DFT results

## Al1 La3 Mg1 (Cmcm), (001)-oriented surface, 5.4-Å-thick slab
BLYP results
remark: doubtful: it includes the strain energy of another functional's geometry
surface energy: 0.66 J/m^2

## Ge1 Pt1 Si2 Zr2 (Pmn2$_{1}$)
PET-OMat-S (machine-learned potential) results
remark: without LO-TO splitting
highest-frequency Γ mode without LO–TO splitting: 340 cm-1

## Mn3Fe3Ni4 (P4/mmm)
DFT-PBEsol results
remark: doubtful
c$_{13}$: 164.5 GPa
c$_{33}$: 361.5 GPa
c$_{44}$: 169.5 GPa
highest spin magnetic moment among all atomic sites: 2.497 Bohr magnetons
Voigt-Reuss-Hill Poisson ratio ν$_{VRH}$: 0.262
longitudinal wave speed c$_{L}$ in a polycrystal: 6.610 km s⁻¹

## Mg5 Zn1 (R32)
DFT-PBEsol results
remark: doubtful
DOS near E$_{F}$ (about ±0.4 eV): 0.336 states/eV per atom

## Ga1 Hf1 Ta1 (Ima2)
DFT (r2SCAN) results
atomic volume: 18.0 Å^3/atom

## Y2Rh2Zn (Immm)
HISS results
calculated bandgap energy: 0.00 eV

## Co2 Fe1 Ni2 Ru3 (Fmm2)
DFT-PBEsol results
DOS near E$_{F}$ (about ±0.4 eV): 1.336 states/eV per atom
spin polarisation in the vicinity of the Fermi level: -2.21 %
highest spin magnetic moment among all atomic sites: 2.336 Bohr magnetons
energy relative to the composition-weighted average of Ru$_{2}$CoNi and Fe$_{2}$CoNi in their Pmmm forms: 4.840 meV/atom

## Au4 Mn1 Y1, (110) surface slab, ~8 Å thick, outermost Au replaced by Cu
hybrid DFT (HSE06) results
work function Φ: 3.70 eV

## Th3P4-type Hf$_{3}$N$_{4}$, Rh on the Hf site (RhHf), substituted fraction x = 1/12
optB88-vdW results
calculated widest gap in the density of states around E$_{F}$: 0.672 eV
calculated energy gap between occupied and unoccupied states: 0.000 eV
observed: undoped Hf3N4 (I-43d): band gap 2.05 eV (soft X-ray absorption and emission spectroscopy)

## Ca2 Ga1 Ge1 Ir2 (P4mm)
hybrid DFT (HSE06) results
DOS near E$_{F}$ (about ±0.4 eV): 0.348 states/eV per atom

## Pt2 Sn1 Y1, (10$\bar{1}$0) surface slab, ~12 Å thick, outermost Pt replaced by Au
DFT (r2SCAN) results
calculated bandgap energy: 0.00 eV

## Bi1 In1 (P2/m)
r2SCAN-L results
DOS near E$_{F}$ (about ±0.4 eV): 0.520 states/eV per atom

## Hf1 N4 Sc3 Ti1 (C2/m)
DFT (r2SCAN) results
average bond length from Hf to its 6 closest atoms: 2.221 Å
average bond length from Ti to its 6 closest atoms: 2.200 Å

## O3 Sn1 Sr1 (R$\bar{3}$c), Sb on the Sn site (SbSn), substituted fraction x = 1/8
r2SCAN+rVV10 results
substitutional energy: 1.81 eV

## Hg2Zn5Te7 (R3m), neutral Te vacancy (site 1 of 7), 42-atom cell, from the pure elements
PET-MAD-S 1.6 (machine-learned potential) results
formation enthalpy: 2.08 eV

## ordered InP$_{0.75}$As$_{0.25}$ (P3m1), Ge on the In site (GeIn) (site 4 of 8), substituted fraction x = 1/24
DFT (r2SCAN) results
remark: doubtful
total magnetic moment per cell: 0.375 Bohr magnetons
highest spin magnetic moment among all atomic sites: 0.050 Bohr magnetons

## Co3 Cr1, (0001) surface slab, ~8 Å thick, outermost Co replaced by Ir
PBEsol+DMFT results
maximum dynamically screened moment of a d shell in the paramagnetic state: 0.529 Bohr magnetons
largest unscreened (instantaneous) d-shell local moment: 2.115 Bohr magnetons
m*/m$_{band}$: 1.423

## Ag2CdSiS4 (Pmn21), Nb substituting for Ag, 1 in 8
DFT-PBEsol results
total magnetic moment per cell: 3.926 Bohr magnetons
highest spin magnetic moment among all atomic sites: 1.728 Bohr magnetons

## Pd1 Ta2 Te6 (C2/m), neutral Te vacancy (VTe) (site 1 of 3), relative to the pure elements, supercell of 27 atoms
SCAN+rVV10 results
remark: doubtful: it includes the strain energy of another functional's geometry
formation enthalpy: 2.66 eV

## In1 Ru2 Y3 (P4/mmm), (110)-oriented surface, 9.7-Å-thick slab
DFT-PBEsol results
work function Φ: 3.63 eV

## Fe1 Ni1 Pt2 (I$\bar{4}$m2), (100)-oriented surface, 9.3-Å-thick slab
MS-B86bl results
net magnetization: 1.20 μB/atom

## Y3LuS4Te2 (C2)
PET-OMat-S (machine-learned potential) results
atomic volume: 29.9 Å^3/atom

## ordered Hf$_{0.5}$Ti$_{0.5}$B$_{2}$ (I$\bar{4}$m2), (100)-oriented surface, 8.0-Å-thick slab
HSE03 results
remark: doubtful: it includes the strain energy of another functional's geometry
surface energy: 3.91 J/m^2

## rock-salt GaN (Fm-3m), W substituting for Ga, 1 in 16
TM results
remark: doubtful: the moment doesn't fit the electron count, so bands are partly filled on this k-mesh
calculated widest gap in the density of states around E$_{F}$: 0.780 eV
calculated energy gap between occupied and unoccupied states: 0.000 eV
observed: undoped GaN (wurtzite, P63mc): band gap 3.42 eV

## Ag1 Cl6 Pd1 Tl2 (Fm$\bar{3}$m), Sn on the Tl site (SnTl), substituted fraction x = 1/8
PET-OMAD-S (machine-learned potential) results
substitutional energy: 0.63 eV

## Ga3 Mg1 Pt12 (P4/mmm)
r2SCAN+SOC results
DOS near E$_{F}$ (about ±0.4 eV): 0.607 states/eV per atom

## ordered In$_{0.625}$Ga$_{0.375}$Se (Pm), S on the Se site (SSe) (site 8 of 8), substituted fraction x = 1/16
r2SCAN+D3(BJ) results
a: 6.775 Å
length of lattice vector b: 3.905 Å
unit-cell parameter c: 16.59 Å
⟨d$_{NN}$⟩ (dopant site, 3-fold coordination): 2.520 Å
lattice volume change on a per-atom basis: -0.680 %

## Sc6GeAs2Te3 (P-1), neutral As-on-Te antisite (site 2 of 2), 36-atom cell, from the pure elements
SCAN+rVV10 results
remark: doubtful: it includes the strain energy of another functional's geometry
formation enthalpy: -0.14 eV

## S4 Se1 Te1 W3 (Cm)
rev-vdW-DF2 results
formation energy: -0.73 eV atom⁻¹

## Se4 Sn1 Zr1 (C2/m), 2D form, layer number N = 1
r2SCAN+D3(BJ) results
average distance from each atom to its closest neighbor: 2.690 Å
thickness between the outermost atoms: 3.161 Å
a: 3.793 Å
length of lattice vector b: 6.675 Å

## CuAlSe2 (R3m), (11-20) surface, 5.9 Å film
hybrid DFT (HSE06) results
remark: doubtful: it includes the strain energy of another functional's geometry
surface energy: 0.32 J/m^2

## Ba2 Bi1 Nb1 O6 (C2/m), Zn on the Bi site (ZnBi), substituted fraction x = 1/4
hybrid DFT (HSE06) results
remark: doubtful: it includes the strain energy of another functional's geometry
substitutional energy: 0.13 eV